Computed values

crystal  space group  case  measured  method  remark  result
YSc5S6  C2/m  -  -  AM05  doubtful: it includes the strain energy of another functional's geometry  ΔEf -2.02 eV atom⁻¹
GeSe2  #122  Sn-on-Ge substitution, 1 out of 10  undoped GeSe2 (P21/c): band gap = 2.74 eV (at an unstated temperature)  TPSSh  -  calculated width of the largest electronic gap close to EF 2.451 eV; calculated HOMO-LUMO energy gap ΔEHL 2.451 eV